Na6TlSb4 (C2/c): theory against experiment

Volume: calculated: r2SCAN+rVV10 28.63 Å³/atom | lab: 28.59 Å³/atom (diffraction)